Computed values

AM05 gives ε-FeSi-type NiSi (+2.4% strain along the [111] axis, no transverse cell relaxation) a density of states within about 0.2 eV of the Fermi level of 0.340 states/eV per atom, an energy relative to the unstrained cell of 5.860 meV/atom and a uniaxial stress, positive in tension of 6.822 GPa.
DFT (PBEsol) predicts that TaNb2Si2C5 [P3m1] has an elastic constant C33 of 413.8 GPa, an elastic constant C44 of 46.94 GPa, a Poisson's ratio (Hill average) of 0.325, a longitudinal speed of sound in a polycrystal of 7.071 km/s, a transverse speed of sound in a polycrystal of 3.598 km/s and an elastic Debye temperature of 517.5 K.
DD-r²SCANH predicts that BaTiNb2O8 [P-3m1] (-3% uniaxial strain along [11-20]) has a theoretical smallest direct gap of 5.633 eV.
PET-OMAD-S (machine-learned potential) predicts that MgGeN2 [I-42d, #122] has a bulk modulus of 151 GPa.
DFT (PBEsol) gives MgHg2S3 [P3m1, #156] a volume of 24.4 Å³/atom.
DFT (PBEsol) gives PdSn2 [Fm-3m] (remark: doubtful) a density of states within about 0.4 eV of the Fermi level of 0.379 states/eV per atom.
r2SCAN meta-GGA predicts that Mg3BN3 [P4/mmm] (started as P4/mmm) has a lattice constant a of 3.085 Å, a lattice constant c of 7.841 Å, a density of 2.798 g/cm³, a mean distance to the nearest neighbour of 1.751 Å and a shortest distance from Mg to another atom of 2.017 Å. Experimentally, Mg3BN3 (hexagonal, Mg3BN3(I), low-pressure phase, P63/mmc) has a density of 2.39 g/cm³.
r²SCAN+D3(BJ)-ATM gives LaHfNbO6 [P-31c, #163] (biaxially strained by +1% in the (0001) plane, cell otherwise fixed) a static dielectric constant of 32.1.
DFT-LDA predicts that Ir2CuNiAl4 [C222] has a density of states within about 0.2 eV of the Fermi level of 0.338 states/eV per atom.
DFT (PBEsol) gives Sr2PtZn [Amm2, #38] a Poisson's ratio (Hill average) of 0.282, a longitudinal speed of sound in a polycrystal of 3.125 km/s, a transverse speed of sound in a polycrystal of 1.721 km/s and an elastic Debye temperature of 189.1 K.
HSE06 hybrid DFT gives Ge5Si2C [Cmm2] (at 4 GPa) (remark: without LO-TO splitting) a highest zone-center phonon frequency of 639 cm-1.
DFT-LDA gives AgAlS2 [P3m1, #156] (+1% (10-10) biaxial strain) a volume of 17.6 Å³/atom. When unstrained AgAlS2 (P3m1) is measured, the volume is 18.14 Å³/atom (diffraction).